DFT results

Calculations on Hf2CN (R3m, #160) with AM05 yield an electronic DOS in a window of about ±0.2 eV centered on the Fermi energy of 0.326 states/eV per atom and an average Fermi velocity of 5.206 10⁵ m/s. Calculations on 2H-CuGaO2 with GGA-PBEsol yield a conduction-band effective mass of 0.48 m_0. With SCC-DFTB (tight binding), we obtain for dhcp Ag (-4.5% equibiaxial strain in (0001), other strain components zero) an electronic DOS in a window of about ±0.2 eV centered on the Fermi energy of 0.316 states/eV per atom, an average Fermi velocity of 12.12 10⁵ m/s, a strain energy Es of 63.28 meV per atom and an average in-plane normal stress (+ tensile, − compressive) of -12.92 GPa. With rev-vdW-DF2, we obtain for TaW (Pm-3m) a cell volume per atom of 16.8 A^3/atom. With LAK, we obtain for D022-TiGa3 an electronic DOS in a window of about ±0.2 eV centered on the Fermi energy of 0.314 states/eV per atom and an average Fermi velocity of 6.293 10⁵ m/s. With PBE0@PBE, we obtain for LiNCO (R3m, #160) a computed smallest direct gap of 7.225 eV. Calculations on CuGaS2 (R-3m, #166) with GGA-PBEsol yield a reciprocal of the direction-averaged inverse hole effective mass of 0.603 m_0, a VRH shear modulus G of 19.24 GPa, a Young's modulus (Voigt–Reuss–Hill average) of 53.29 GPa, a c11 of 103.3 GPa and a c12 of 37.64 GPa. As measured, CuGaS2 (I-42d) has a hole mass of 0.69 m_e (single crystal, Hall-effect analysis). With GGA-PBEsol, we obtain for cubic elpasolite Cs2NaYF6 a density of 4.485 g/cm^3, a mean NN distance of 2.385 Å, a cell parameter a of 8.996 Å and a mean distance d_avg of the 6 nearest atoms from the Y site of 2.165 Å. When it is measured, a = 9.057 Å (powder X-ray diffraction). Calculations on zinc-blende InP (F-43m, #216) (+1.5% strain applied along the [001] axis) with GW (G₀W₀@LDA) yield a computed bandgap of 1.20 eV. Experimentally, unstrained InP (cubic (-43m), F-43m) has a band gap of 1.35 eV. Calculations on NiAs-type ScTe (P63/mmc) (+2.4% uniaxial strain along [0001]) with GGA-PBE yield a cell volume per atom of 25.8 A^3/atom. With GGA-PBEsol, we obtain for CuCd (P4/mmm, #123) a c13 of 106.3 GPa, a c33 of 110.9 GPa, a c44 of 71.05 GPa, a ν_VRH of 0.382, a polycrystalline longitudinal elastic wave velocity vl of 3.931 km s⁻¹ and a transverse wave speed cT in a polycrystalline solid of 1.717 km s⁻¹. With GGA-PBEsol, we obtain for BeSO4 (I-4) (-1% biaxial strain in the (001) plane) a perpendicular strain ε⊥ along the (001) normal of 0.556 %. With GGA-PBEsol, we obtain for TiHfCN (P4/mmm, #123) a room-temperature resistivity of 14.7 μΩ·cm. Calculations on TaTiCo6 (P-6m2, #187) with EAM (force field) yield a lowest optical phonon frequency at Γ (imaginary shown as negative) of 97.67 cm⁻¹. With GGA-PBEsol, we obtain for TiSiO4 (I-4m2, #119) (-1.2% strain applied along the [110] axis) a lowest optical phonon frequency at Γ (imaginary shown as negative) of 240.4 cm⁻¹, a directionally averaged lattice thermal conductivity κL at room temperature of 23.66 W/mK, a phonon thermal conductivity κph in the plane normal to c at room temperature of 24.41 W/mK, a c-axis lattice thermal conductivity at room temperature of 22.15 W/mK and an average κL at room temperature (isotopically pure) of 23.81 W/mK. With PET-MAD-S 1.6 (machine-learned potential), we obtain for Na2PdH2 (I4/mmm, #139) a ΔEf of -0.31 eV/atom.